{"compound": "zirconium titanate", "space_group": "P-42_1m", "system": "(100) facet, 7.1 Å thick layer", "method": "GW (G0W0 from r2SCAN)", "theoretical smallest direct gap [eV]": 5.176, "measured": "bulk ZrTiO4 (alloy, Pbcn): band gap 3.65 eV (diffuse reflectance at room temperature)"}
{"compound": "In8Te2Se3S3", "space_group": "Pm", "system": "neutral S vacancy defect (site 2 of 3), 32-atom supercell, elemental reference states", "method": "MACE-MPA-0+D3(BJ) (machine-learned potential)", "defect formation energy [eV]": 2.63}
{"compound": "Ba2Li2PSb", "space_group": "P-6m2", "system": "(11-20) facet, 9.4 Å thick layer", "method": "SCAN+rVV10", "remark": "doubtful: it includes the strain energy of another functional's geometry", "surface formation energy [J/m2]": 0.74}
{"compound": "In2Ga2BAs5", "space_group": "Cm", "system": "(010) surface, 4.0 Å film", "method": "HSE06", "nearest-neighbor distance averaged over all atoms [angstrom]": 2.284, "film thickness t from the outermost nuclear positions [angstrom]": 3.486, "separation of the closest pair of atoms [angstrom]": 1.985}
{"compound": "SnLi2S2O", "space_group": "P1", "method": "MACE-MPA-0+D3(BJ) (machine-learned potential)", "ΔHf [eV/atom]": -1.30}
{"compound": "V3AsN", "space_group": "Cmcm", "system": "C substituting for N, 1 of 6 replaced", "method": "r²SCAN", "unit cell dimension a [angstrom]": 3.138, "lattice constant b [angstrom]": 10.02, "lattice parameter c [angstrom]": 7.547, "average distance from the dopant site to its 6 nearest neighbors [angstrom]": 2.002, "volume change per atom [%]": 0.243}
{"compound": "SnGa4Mg2GeN8", "space_group": "Amm2", "method": "HSE06", "median of the optical transition energies [eV]": 8.671, "excess enthalpy over a mechanical mixture of Pmm2 MgGa2SnN4 and Pmm2 MgGa2GeN4 [meV/atom]": 5.078}
{"compound": "wolframite-type magnesium tungstate", "system": "Bi substituting for Mg, 1 of 4 replaced", "method": "GGA-PBEsol", "net μ_spin per cell [μ_B]": 0.987, "maximum atom-resolved spin moment [μ_B]": 0.172}
{"compound": "Pb2SeTe", "space_group": "I4_1/amd", "system": "(100) facet, 12.6 Å thick layer", "method": "GGA-PBEsol", "electron affinity (EA) [eV]": 3.75}
{"compound": "α-nickel molybdate", "system": "Ga substituting for Ni (site 1 of 2), 1 of 4 replaced", "method": "RS-DDH", "theoretical widest band gap in the vicinity of the Fermi level [eV]": 2.773, "theoretical energy gap between occupied and unoccupied states [eV]": 0.000, "net μ_spin per cell [μ_B]": 5, "maximum atom-resolved spin moment [μ_B]": 1.704, "measured": "undoped NiMoO4 (C2/m): optical gap 2.81 eV (powder, UV-Vis diffuse reflectance)"}
{"compound": "Pd3W", "space_group": "I4/mmm", "system": "(100) facet, 7.7 Å thick layer", "method": "r²SCAN", "E_vac − EF [eV]": 5.01}
{"compound": "AgMg2BaSi", "space_group": "Fmm2", "method": "r2SCAN+rVV10", "average DOS within approximately ±0.4 eV of the Fermi level [states/eV per atom]": 0.424}
{"compound": "Ge6SnSe8", "system": "neutral Ge vacancy in a sheet, 30-atom cell", "method": "GAM", "electron affinity (EA) [eV]": 4.55}
{"compound": "Pd7Cr3", "space_group": "C2/m", "system": "(110) facet, 14.9 Å thick layer", "method": "GGA-PBEsol", "remark": "not the ground state", "E_vac − EF [eV]": 4.75}
{"compound": "Ca2Cs4Cl4IBr3", "space_group": "Amm2", "method": "HSE06", "theoretical E_gap [eV]": 5.46}
{"compound": "InAgAu2", "space_group": "I-4m2", "method": "PET-OMAD-S (machine-learned potential)", "bulk elastic modulus [GPa]": 113}
{"compound": "CrMoC", "space_group": "P3m1", "system": "(11-20) facet, 4.4 Å thick layer", "method": "GGA-PBEsol", "E_vac − EF [eV]": 4.16}
{"compound": "InAg12Au3", "space_group": "P4/mmm", "method": "r²SCAN", "unit cell dimension a [angstrom]": 4.143, "lattice parameter c [angstrom]": 16.38}
{"compound": "SnGeSe2Te2", "space_group": "P1", "method": "GGA-PBEsol", "median of the optical transition energies [eV]": 2.973}
{"compound": "Cu4YMg", "space_group": "F-43m", "system": "Pt substituting for Cu, 1 of 16 replaced", "method": "r²SCAN", "average DOS within approximately ±0.4 eV of the Fermi level [states/eV per atom]": 0.458}
{"compound": "Ni2RuW", "space_group": "P4/mmm", "system": "Ir substituting for Ru, 1 of 8 replaced", "method": "r²SCAN", "average DOS within approximately ±0.4 eV of the Fermi level [states/eV per atom]": 0.731}
{"compound": "Ca2MnI6", "system": "Br substituting for I in a sheet, 1 in 24", "method": "HSEsol", "electron affinity (EA) [eV]": 2.88}
{"compound": "KAs", "space_group": "P2_12_12_1", "system": "neutral K vacancy defect (9-fold site), 32-atom simulation cell", "method": "r²SCAN", "mean outward NN displacement Δr around the defect [angstrom]": -0.059, "largest displacement of a host atom [angstrom]": 0.454}
{"compound": "Ga2Ca2O5", "space_group": "Ima2", "system": "Zn substituting for Ga (6-fold site), 1 of 8 replaced", "method": "r²SCAN", "unit cell dimension a [angstrom]": 14.67, "lattice constant b [angstrom]": 5.609, "lattice parameter c [angstrom]": 5.306, "average distance from the dopant site to its 6 nearest neighbors [angstrom]": 2.057, "volume change per atom [%]": 0.470}